At the PBE0 level, CuAu-I ordered GaInAs2 shows a theoretical direct band gap of 1.011 eV. Measurements on Ga0.5In0.5As (alloy, F-43m) find a band gap of 0.75 eV.
According to HSE06@PBE, KMgSb (P4/nmm) has a theoretical direct band gap of 1.863 eV.
At the LDA (VWN) level, orthorhombic SnGeSi2O8 (Immm) shows a theoretical direct band gap of 2.429 eV.
At the LDA level, monoclinic GaScN2 (Cm) (biaxially strained by -2.25% in the (001) plane, cell otherwise fixed) shows a theoretical direct band gap of 2.177 eV.
According to HSE03, trigonal Cd4Mg2Se3Te3 (P3m1) (in the Mg2Zn4Se3Te3 lattice) has a theoretical direct band gap of 1.239 eV.
According to PBEsol, zinc-blende SiGe has a theoretical direct band gap of 1.640 eV.
At the r2SCAN level, orthorhombic SnTiSr2O6 (Pmm2) (in the Ba2TiSnO6 lattice) shows a theoretical direct band gap of 3.289 eV.
At the HSE06@PBE level, tetragonal barium dioxide shows a theoretical direct band gap of 3.895 eV.
According to B3LYP, rhombohedral In2AlScO6 (R3) has a theoretical direct band gap of 4.562 eV.
At the PBE+SOC level, RuSe2 (Pnnm) (-1.6% uniaxial strain along [010]) shows a theoretical direct band gap of 1.182 eV.
At the HSE06@PBE level, monoclinic CdZnBe2O4 (Pm) shows a theoretical direct band gap of 3.067 eV.
At the HSE06 level, Ba2TiSnO6 (Fm-3m) shows a theoretical direct band gap of 4.273 eV.
At the r2SCAN level, tetragonal TiHfPb2O6 (P4/mmm) shows a theoretical direct band gap of 2.019 eV.
At the GW (G0W0@PBE) level, CsCl-type caesium bromide (Pm-3m) shows a theoretical direct band gap of 6.608 eV. In the lab, it shows a band gap of 7.3 eV.
According to GW (G0W0@PBE), cubic Mg3CTe (Pm-3m) (biaxially strained by +2.4% in the (001) plane, cell otherwise fixed) has a theoretical direct band gap of 1.102 eV.
At the HSE06@PBE level, monoclinic Hg3Mg2STe4 (Cm) shows a theoretical direct band gap of 0.910 eV.
At the HSE06@PBE level, Ga2AlP2As (P3m1) (-1% uniaxial strain along [1-100]) shows a theoretical direct band gap of 2.326 eV.
At the HSE06@PBE level, Mo4Se3Te5 (Pm) (-3% biaxial strain in the (001) plane) shows a theoretical direct band gap of 1.188 eV.
According to PBE, rhombohedral SnZrPb2O6 (R3m) (under uniaxial strain of -2.25% in the [0001] direction, other dimensions fixed) has a theoretical direct band gap of 2.946 eV.
At the PBEsol level, monoclinic AlRbPBr (Cc) shows a theoretical direct band gap of 1.958 eV.
According to r2SCAN+rVV10, monoclinic Cr3WO12 (Pm) has a theoretical direct band gap of 1.511 eV.
According to vdW-DF-cx, 4H-carborundum (P6_3mc) (initial space group P63mc, form 1) has a theoretical direct band gap of 3.291 eV. Experimentally, SiC (3C, F-43m) has a smallest direct gap of 6.0 eV (298 K).
At the HSE06 level, 4H-stannic sulfide shows a theoretical direct band gap of 2.223 eV. Experiment gives SnS2 (P-3m1) a smallest direct gap of 2.88 eV (optical measurement).
At the PBE0 level, Al2AsBi (P3m1) shows a theoretical direct band gap of 0.851 eV.